formula, space group, measured, method, bulk modulus K [GPa]
pyrochlore Y₂V₂O₇, -, -, r2SCAN+U, 211
KCo₃Os₄O₁₂ (potassium cobalt osmium oxide), "Im3̄, No. 204", -, DFT-r2SCAN, 221
Co₂MnO₅(OH), "Pmn2₁, No. 31", -, DFT-r2SCAN, 227
LiYCu₂As₂ (lithium yttrium copper arsenide), "P3̄m1, No. 164", -, r2SCAN+U, 86
Cs₂SiF₆ (cesium silicofluoride), "Fm3̄m, No. 225", -, DFT-r2SCAN, 20
K2NiF4-type calcium orthosilicate, -, Ca2SiO4 (P21/c): bulk modulus = 103 GPa (powder), DFT-r2SCAN, 172
CuBe2, P-3m1, -, DFT-r2SCAN, 147
CaCu₃Ge₄O₁₂, "Im3̄, No. 204", -, r2SCAN+U, 235